Mn3Ge in Pm-3m by r²SCAN (remark: doubtful) → Hill-averaged shear modulus GH 79.31 GPa, VRH-averaged elastic modulus E 197.3 GPa, elastic stiffness c11 197.9 GPa, elastic stiffness c12 93.82 GPa, elastic stiffness c44 105.2 GPa, νH 0.244
Pd2CuSn in Fm-3m by SevenNet-0 (machine-learned potential) → formation enthalpy -0.39 eV/atom
La2Ir4GaSi3 in P-4m2 by SevenNet-0 (machine-learned potential) → formation enthalpy -0.99 eV/atom
RbAgC2 in P42/mmc by r²SCAN → effective mass of electrons 0.41 m₀
BiTlF6 in Fm-3m, +2.4% uniaxial strain along [001] by PET-OMat-S (machine-learned potential) → V/N 22.7 Å3/atom
BaSb3 in P21/c, -1.2% biaxial strain in the (001) plane by GGA-PBEsol → energy difference ΔE with respect to the unstrained lattice 1.415 meV atom⁻¹, ⟨σ∥⟩ (tension positive) -0.537 GPa
MoRh8 in I4/mmm, -1% biaxial strain in the (001) plane by r²SCAN → cell parameter a 8.023 Å, unit-cell parameter c 3.853 Å, mass per unit volume 12.31 g/cm³, mean distance to the closest neighbouring atom 2.640 Å, minimum first-shell distance around Mo 2.656 Å, d_max from Mo to its first coordination shell 2.673 Å
LaCu2BiO2Te2 in Cm by GGA-PBEsol (remark: doubtful: it relaxed to a cell whose proportions differ from the given one's by over 8%) → formation enthalpy -1.26 eV/atom
Y3TiO6 in R3 by DFT-LDA → net magnetic moment μ 0.10 μB/atom
Rb2Li2ZrS4 in C2 by optB88-vdW → calculated band gap 0.46 eV
CoFe in C2/m, +3% biaxial strain in the (001) plane by PBEsol+DMFT → max. long-lived d moment (PM state) 0.824 μ_B, largest instantaneous d-electron local moment 2.013 μ_B, quasiparticle mass enhancement factor m*/mb 1.899
Zr4N3 in Cmmm, -2.4% biaxial strain in the (001) plane by r²SCAN → DOS within ~0.2 eV of EF 0.353 states/eV per atom, energy difference ΔE with respect to the unstrained lattice 22.02 meV atom⁻¹, ⟨σ∥⟩ (tension positive) -10.69 GPa
barium manganese arsenide in I4/mmm, -2% biaxial strain in the (100) plane by GGA-PBEsol → net magnetic moment μ 0.00 μB/atom
Ni2CoAl3 in P4/mmm, on the lattice of Pt2CoAl3 by WC → DOS within ~0.2 eV of EF 0.499 states/eV per atom
Cr7Ga3 in C2/m, +4.5% uniaxial strain along [010], other dimensions held by GGA-PBEsol (remark: doubtful) → mean distance to the closest neighbouring atom 2.458 Å, minimum first-shell distance around Cr 2.389 Å, d_max from Cr to its first coordination shell 3.116 Å
Ca2TiBiO6 in R3 by MACE-MPA-0 (machine-learned potential) → formation enthalpy -2.61 eV/atom
BaHfNb2O8 in P-3m1 by r²SCAN → mass per unit volume 4.847 g/cm³, mean distance to the closest neighbouring atom 1.934 Å, cell parameter a 5.878 Å, unit-cell parameter c 7.208 Å, average distance from the Nb site to its 4 nearest neighbors 1.847 Å
W3VSe8 in P-6m2, +1.6% biaxial strain in the (10-10) plane by rev-vdW-DF2 → DOS within ~0.4 eV of EF 0.203 states/eV per atom, spin polarisation of the electronic states near the Fermi level -12.71 %, largest atomic spin magnetic moment 0.857 μ_B, energy difference ΔE with respect to the unstrained lattice 3.378 meV atom⁻¹, ⟨σ∥⟩ (tension positive) 1.649 GPa
carbon dioxide in Pnma by DFT-LDA (remark: without LO-TO splitting) → top zone-centre optical mode 2439 cm^-1; vs experiment: CO2 (alpha-CO2 (cubic), Pa-3): highest zone-centre phonon 2344 cm⁻¹ (film, 65 K, infrared transmission spectroscopy)
C10H24N2NiO6 in C2 by TASK → net magnetic moment μ 0.05 μB/atom
Cu2HgSiS4 in I-42m, at 4 GPa by GGA-PBEsol → V/N 18.0 Å3/atom
C6H18F2N2Pd in C2/m by rVV10 (remark: doubtful) → effective mass of electrons 2.00 m₀
Ti3Ga4 in Immm by r²SCAN → DOS within ~0.2 eV of EF 0.489 states/eV per atom
HfCdGa2 in P4/mmm, on the lattice of HfZnGa2 by HSEsol → DOS within ~0.2 eV of EF 0.224 states/eV per atom, mean magnitude of the group velocity on the Fermi surface 10.08 10⁵ m/s